Simulation summary

1. IrNbSi [F4̄3m, no. 216]: HSE06 bulk modulus 228 GPa
2. GePbPt₄Y₂ [P3̄m1, no. 164], (1+1) SL: PET-OMat-S (machine-learned potential) formation energy -0.86 eV/atom
3. B2 Mo₀.₅W₀.₅, (1+1) SL: EAM (force field) volume 15.9 Å³/atom
4. Al₂Ca₂GePd₂Si [Pm, no. 6], (1+1) SL: r2SCAN mean distance from Ge to its 6 nearest neighbours 2.724 Å, mean distance from Si to its 6 nearest neighbours 2.637 Å
5. LuScSe₂ [P3̄m1, no. 164], (4+4) SL: MS-PBEl (remark: doubtful: it includes the strain energy of another functional's geometry) formation energy -1.59 eV/atom
6. FeCo3Ga2 [Cmmm]: WC magnetic moment 0.86 μB/atom
7. FMoSeTe [P2/m, no. 10], (1+1) SL: r2SCAN lattice constant a 5.869 Å, lattice constant b 3.392 Å, lattice constant c 7.555 Å, β of the conventional cell 102.2 °
8. LiNbO3-type ZnGeO3 [R3c]: r2SCANh median energy of the optical transitions 11.48 eV
9. PbPd₆Sn [R3̄m, no. 166], (2+2) SL: LAK (remark: doubtful: the k-mesh, or the interpolation on it, may be too coarse) density of states within about 0.4 eV of the Fermi level 0.391 states/eV per atom
10. ordered ScTe₀.₅Se₀.₅ [R3m, no. 160]: PET-OMat-S (machine-learned potential) elastic constant C44 51.89 GPa, Poisson's ratio (Hill average) 0.268, longitudinal speed of sound in a polycrystal 4.802 km/s, transverse speed of sound in a polycrystal 2.705 km/s, elastic Debye temperature 315.6 K
11. lanthanum lutetium oxide (LaLuO₃) [P2/c, no. 13], (2+2) SL: TPSS (remark: doubtful) hole mass (harmonic mean over directions) 1.196 m_e
12. Mo₂Nb₃Ta₂ [R3̄m, no. 166]: r2SCAN density of states within about 0.4 eV of the Fermi level 0.937 states/eV per atom
13. F₈K₂LaLu [P4/mmm, no. 123], (1+1) SL: HSE06 onset of strong absorption (10 per μm) 9.681 eV, reflectance at 589 nm 4.000 %, refractive index at 589 nm 1.500, extinction coefficient at 589 nm 0.000, refractive index at 193 nm 1.588, extinction coefficient at 193 nm 0.000
14. CeO₄Sn [P4/mmm, no. 123], (1+1) SL: MS-PBEl electron effective mass 0.30 m_e
15. Au₃Cu₃Pt₂ [P2/m, no. 10], (1+1) SL: EAM (force field) shear modulus (Hill average) 45.23 GPa, Young's modulus (Hill average) 124.3 GPa, Poisson's ratio (Hill average) 0.374, longitudinal speed of sound in a polycrystal 3.643 km/s, transverse speed of sound in a polycrystal 1.636 km/s, elastic Debye temperature 225.9 K
16. Pd₅Ru [Cmmm, no. 65]: PBEsol density of states within about 0.4 eV of the Fermi level 1.526 states/eV per atom
17. PdPtV [Pmmm, no. 47], (1+1) SL: PET-MAD-S 1.6 (machine-learned potential) shear modulus (Hill average) 90.24 GPa, Young's modulus (Hill average) 235.9 GPa, Poisson's ratio (Hill average) 0.307, longitudinal speed of sound in a polycrystal 4.863 km/s, transverse speed of sound in a polycrystal 2.566 km/s, elastic Debye temperature 352.4 K
18. CMo2 [P-3m1]: PBEsol formation energy -0.13 eV/atom [lab value: CMo2 (phase not stated): formation enthalpy = -10.9 kcal/mol (298 K)]
19. HfTiN [P2/m]: HSE06 density of states within about 0.4 eV of the Fermi level 0.439 states/eV per atom
20. Fe2CoAl2Ga2 [Fmmm], 1 + 1 superlattice: LAK calculated band gap 0.00 eV
21. Al₄GaGeMn₂ [P6̄m2, no. 187], (1+1) SL: r2SCAN (remark: doubtful) density of states within about 0.4 eV of the Fermi level 0.402 states/eV per atom, spin polarisation near the Fermi level -2.32 %, largest spin moment on one atom 2.488 μB
22. PbPdPtYb [P4/mmm, no. 123], (3+3) SL: r2SCAN (remark: doubtful: two programs disagree under PBEsol) density 14.34 g/cm³, mean distance to the nearest neighbour 2.912 Å, lattice constant a 4.346 Å, lattice constant c 25.07 Å, mean distance from Pd to its 12 nearest neighbours 2.902 Å
23. Mn₃RhZr₄ [P4/mmm, no. 123]: PET-OMat-S (machine-learned potential) volume 16.6 Å³/atom
24. α-molybdenum diboride: PET-OMAD-S (machine-learned potential) volume 8.6 Å³/atom [lab value: volume = 8.36 Å³/atom (diffraction)]